First-principles data

Formula  Space group  Case  Theory  Remark  Result  measured
orthorhombic AlGeO(BO₃)  Pnma  -  r²SCAN  -  formation energy -2.5 eV/atom  -
hexagonal La₂O₃  P-3m1  temperature: 300  Boltzmann equation in PET-MAD (on a structure that the potential relaxed and DFT didn't)  -  mean lattice thermal conductivity at 300 K by the Boltzmann equation in a learned potential 3.30 W/(m K); lattice thermal conductivity in its best direction at 300 K by the Boltzmann equation in a learned potential 3.50 W/(m K); lattice thermal conductivity in its worst direction at 300 K by the Boltzmann equation in a learned potential 3.00 W/(m K); ratio of the best direction's lattice thermal conductivity to the worst's at 300 K by the Boltzmann equation in a learned potential 1.16; mean lattice thermal conductivity with one isotope of each element at 300 K by the Boltzmann equation in a learned potential 3.30 W/(m K); mean width of the phonons, as a share of their frequency, at 300 K by the Boltzmann equation in a learned potential 4.4 %  -
tetragonal HfSiTe  P4/nmm  -  r²SCAN+rVV10  -  formation energy -0.8 eV/atom  -
tetragonal CaPt₂Si₂  I4/mmm  -  r²SCAN, for the best-conducting or the mean polarisation  -  energy of the lowest plasmon for the best-conducting or the mean polarisation 18.24 eV  -
rhombohedral CaSiF₆  R3  -  r²SCAN  without LO-TO splitting  highest zone-center phonon 746 cm-1  -
rhombohedral Ca₂PdSiI  R3m  wavelength: 633, thickness: 10  r²SCAN, from the optical spectrum  -  plasma energy of the free electrons 3.34 eV  -
monoclinic CaAlSiN₃  Cc  -  r²SCAN  -  density 3.25 g/cm³; energy above competing phases -27 meV/atom; cohesive energy 5.65 eV/atom  CaAlSiN3 (Cmc21): density 3.26 g/cm³ (Eu2+-activated phosphor)
tetragonal TlFeS₂  P4₂/mmc  -  r²SCAN+rVV10  -  formation energy -0.5 eV/atom  -
orthorhombic LuAcS₃  Pnma  -  PBEsol  -  volume 25 Å³/atom  -
rhombohedral RbNa₃TiS₄  R3m  -  r²SCAN  -  electronic permittivity by r2SCAN 2.91  -
cubic NaIrCdH₆  F-43m  -  r²SCAN  -  density 6.60 g/cm³; energy above competing phases -31 meV/atom; cohesive energy 2.85 eV/atom  -
ZnTe  -  start: r²SCAN  GW (G0W0@r²SCAN)  -  theoretical band gap 2.6 eV  band gap 2.26 eV (298 K)
cubic TlBa₂TaO₆  Fm-3m  -  r²SCAN  -  theoretical least direct gap 3.10 eV  -
monoclinic Li₃WO₃N  Pc  -  r²SCAN  -  magnetic moment 0.0 μB/atom  -
NaSnP  R3m  start: r²SCAN  G0W0@r²SCAN  -  least direct gap by G0W0 from r2SCAN 1.99 eV; excess of the least direct gap over the band gap by G0W0 from r2SCAN 0.75 eV  -
trigonal ScF₃  P-3c1  -  r²SCAN  -  volume 10 Å³/atom  ScF3 (Pm-3m): volume 16.15 Å³/atom (300 K, diffraction)